{"compound": "Bi2 Sb1 Te6 Y1", "space_group": "#6", "method": "r2SCAN+rVV10", "volume [Å³ per atom]": 34.5}
{"compound": "Ag4 Te4 W1", "space_group": "#2", "method": "r2SCAN+rVV10", "volume [Å³ per atom]": 24.1}
{"compound": "Ga5Ge2Bi", "space_group": "R-3m", "method": "DFT-r2SCAN", "volume [Å³ per atom]": 25.5}
{"compound": "Co1 Cu1 Mg1 Ni1 Se4", "space_group": "#156", "method": "r2SCAN+rVV10", "volume [Å³ per atom]": 19.1}
{"compound": "Hf2Ta4W7", "space_group": "R-3m", "method": "BEEF-vdW", "volume [Å³ per atom]": 18.2}
{"compound": "Ta7S12", "space_group": "C2/m", "method": "r2SCAN+rVV10", "volume [Å³ per atom]": 18.6}
{"compound": "Cu1 O7 Ta1 W1", "space_group": "#2", "method": "r2SCAN+rVV10", "volume [Å³ per atom]": 11.5}
{"compound": "Ni8 Pd1", "space_group": "#139", "method": "DFT-r2SCAN", "volume [Å³ per atom]": 11.1}
{"compound": "Ba1 Mn1 Sb2", "space_group": "#139", "method": "DFT-r2SCAN", "volume [Å³ per atom]": 31.0, "experiment": "volume 31.22 Å³/atom (diffraction)"}
{"compound": "Ga5 Ge2", "space_group": "#8", "method": "DFT-r2SCAN", "volume [Å³ per atom]": 23.1}
{"compound": "As2 Cd1 Sn3", "space_group": "#156", "method": "r2SCAN+rVV10", "volume [Å³ per atom]": 30.5}
{"compound": "Ti8Co2CuC8", "space_group": "Cmme", "method": "DFT-r2SCAN", "volume [Å³ per atom]": 10.4}
{"compound": "ScPd2Ge", "space_group": "Fm-3m", "method": "DFT-r2SCAN", "volume [Å³ per atom]": 16.0}
{"compound": "Co2 Ga2 Ni1 Zn1", "space_group": "#164", "method": "DFT-r2SCAN", "volume [Å³ per atom]": 11.8}
{"compound": "Ir1 O6 Rb2 Th1", "space_group": "#186", "method": "DFT-r2SCAN", "volume [Å³ per atom]": 17.4}
{"compound": "Hf1 La1 O1", "space_group": "#11", "method": "DFT-r2SCAN", "volume [Å³ per atom]": 24.9}
{"compound": "Al2 Mo1 Se4", "space_group": "#1", "method": "r2SCAN+rVV10", "volume [Å³ per atom]": 23.2}
{"compound": "AlB2-type titanium diboride", "method": "DFT-r2SCAN", "volume [Å³ per atom]": 8.5, "experiment": "volume 8.59 Å³/atom (diffraction)"}
{"compound": "Ag2 Ir1 O6 W1", "space_group": "#2", "method": "DFT-r2SCAN", "volume [Å³ per atom]": 14.3}
{"compound": "TaNbOs8", "space_group": "P21/m", "system": "no spin", "method": "DFT-r2SCAN", "volume [Å³ per atom]": 14.9}
{"compound": "Se (elemental selenium)", "space_group": "#14", "system": "no spin", "method": "r2SCAN+rVV10", "volume [Å³ per atom]": 29.7, "experiment": "Se (P21/c): volume 29.25 Å³/atom (150 K, diffraction)"}
{"compound": "Tl3ScO3", "space_group": "C2/m", "method": "DFT-r2SCAN", "volume [Å³ per atom]": 21.4}
{"compound": "As4 Cu3 Y2", "space_group": "#129", "method": "r2SCAN+rVV10", "volume [Å³ per atom]": 17.9}
{"compound": "VMn4B3", "space_group": "I4/mcm", "method": "DFT-r2SCAN", "volume [Å³ per atom]": 9.4}